Compound, Space group, Case, experiment, Functional, Remark, Result
trigonal Al₃As₄Ga₃P₂, No. 156, -, -, DFT (PBE), -, theoretical band gap Eg 1.11 eV
tetragonal LuRu₂Si₂, No. 139, -, -, DFT (PBE), -, electronic DOS in a window of about ±0.2 eV centered on the Fermi energy 0.503 states/eV per atom
tetragonal chalcocite (Cu₂S), -, uniaxial strain ∥ [110]: -0.5%, unstrained Cu2S (P43212): volume = 15.02 Å³/atom (diffraction), PET-OMat-S (machine-learned potential), -, volume 14.8 Å3/atom
orthorhombic BaO₆SrZr₂, No. 25, -, -, DFT (PBEsol), doubtful: the cell's symmetry or starting geometry may have kept it from a lower structure, theoretical band gap Eg 3.22 eV
rhombohedral Cl₃CsPb, No. 160, -1% biaxial strain parallel to (0001), -, HSE06@PBE, -, theoretical band gap Eg 2.52 eV
monoclinic Ge₇Se₈Sn, No. 8, -, -, PBE0@PBE, -, theoretical band gap Eg 2.01 eV
cubic SrRuO3, Pm-3m, at 3 GPa, "SrRuO3 (Pnma) at ambient pressure: ordered moment = 1.4 μB (for Ru, neutron powder diffraction)", DFT (PBEsol), not the ground state, electronic DOS in a window of about ±0.2 eV centered on the Fermi energy 0.590 states/eV per atom; spin polarization P close to the Fermi level 8.19 %; highest spin moment of any atom 0.962 μB
cubic MnOsTi₂, No. 225, P = 4.5 GPa, -, DFT (PBEsol), -, net magnetic moment μ 0.11 μB per atom
SnSi3O8, Cmmm, -1.6% uniaxial strain along [001], -, DFT-LDA, -, E_strain 3.810 meV atom⁻¹; uniaxial stress σ (positive in tension) -8.709 GPa
fcc Pd, -, -, -, r2SCAN meta-GGA, -, electronic DOS in a window of about ±0.2 eV centered on the Fermi energy 2.050 states/eV per atom; Fermi velocity averaged over the Fermi surface 2.899 10⁵ m/s
tetragonal Ge₃STe₂, No. 139, -, -, MACE-MPA-0 (machine-learned potential), -, modulus of rigidity (Hill average) 29.94 GPa; Young's modulus (Voigt–Reuss–Hill average) 75.55 GPa; C11 93.69 GPa; C12 56.54 GPa; C13 12.88 GPa; C33 123.7 GPa
trigonal Ga₂In₂SSe₃, No. 156, +2.4% biaxial strain parallel to (0001), -, GW (G₀W₀@PBE), -, theoretical minimum direct band gap 0.645 eV
tetragonal CoFe₂Ni, No. 99, -, -, EAM (force field), -, bulk modulus 141 GPa
rhombohedral MoSeTe, No. 160, +2% biaxial strain parallel to (0001), -, DFT-LDA, -, theoretical minimum direct band gap 1.188 eV
GeSe, -, "2D slab, biaxial in-plane strain ε = -1.5%", -, DFT (PBEsol), -, E_strain 4.850 meV atom⁻¹; mean in-plane stress (σxx + σyy)/2 (negative in compression) -1.235 N/m
trigonal Ga₂Hg₂Se₃Te, No. 156, -, -, PET-OMAD-S (machine-learned potential), doubtful: it includes the strain energy of another functional's geometry, E_f -0.18 eV/atom
monoclinic InNi₂Sb, No. 4, P = 6 GPa, -, LDA (VWN), -, electronic DOS in a window of about ±0.2 eV centered on the Fermi energy 0.434 states/eV per atom
tetragonal HfN₃Zr₂, No. 139, +1% biaxial strain parallel to (100), -, PET-MAD-S 1.6 (machine-learned potential), -, volume 12.1 Å3/atom
Co4NiSi10, Immm, -0.8% biaxial strain in the (001) plane, -, r2SCAN meta-GGA, -, d_max from Co to its first coordination shell 2.316 angstrom; lattice strain perpendicular to the (001) planes 0.648 %
VNiF, R3m, -2.25% biaxial strain in the (0001) plane, -, DFT (PBEsol), -, electronic DOS in a window of about ±0.2 eV centered on the Fermi energy 0.848 states/eV per atom; Fermi velocity averaged over the Fermi surface 2.956 10⁵ m/s; E_strain 11.89 meV atom⁻¹; average in-plane stress (tensile positive) -8.949 GPa
tetragonal C₅HfNbTa₃, No. 107, +1.5% biaxial strain parallel to (100), -, BLYP, -, electronic DOS in a window of about ±0.2 eV centered on the Fermi energy 0.318 states/eV per atom
L12 Au₃Ni, -, -, -, DFT (PBE), -, volume 16.4 Å3/atom
Se₂Sn, -, "2D slab, biaxial in-plane strain ε = +1.5%", -, DFT (PBE), -, E_vac − E_VBM 6.37 eV
monoclinic As₂AuHgPb, No. 8, -, -, PBEsol+D3, doubtful: it includes the strain energy of another functional's geometry, E_f 0.02 eV/atom
monoclinic Cd₂MgSe₃, No. 4, uniaxial strain ∥ [010]: -0.5%, -, r2SCAN meta-GGA, -, cell parameter a 4.313 angstrom; lattice parameter b 7.003 angstrom; lattice parameter c 11.30 angstrom; mass per unit volume 4.816 g/cm³; mean NN distance 2.599 angstrom; distance from cadmium to the closest atom in its first coordination shell 2.651 angstrom
monoclinic CrSi₂V, No. 4, -, -, RPBE, -, E_f -0.34 eV/atom
PbZnSeTe, P3m1, -, -, RPBE, -, E_f -0.42 eV/atom
orthorhombic GeO₈Si₃, No. 47, uniaxial strain ∥ [100]: +1.5%, -, PET-OMat-S (machine-learned potential), -, E_strain 2.911 meV atom⁻¹; uniaxial stress σ (positive in tension) 7.263 GPa
monoclinic La₂O₆S, No. 15, -0.8% biaxial strain parallel to (010), -, DFT (PBE), -, d_max from O to its first coordination shell 2.466 angstrom; lattice strain perpendicular to the (010) planes 0.819 %
Ga3PAsSb, P3m1, +0.75% biaxial strain in the (0001) plane, -, DFT (PBEsol), -, lattice strain perpendicular to the (0001) planes -0.349 %
fcc La, No. 225, -, volume = 37.13 Å³/atom (diffraction), DFT (PBEsol), -, volume 33.7 Å3/atom
trigonal Ga₄SSe₃, No. 156, +2% biaxial strain parallel to (0001), -, PBE+D3(BJ), -, lattice strain perpendicular to the (0001) planes -1.317 %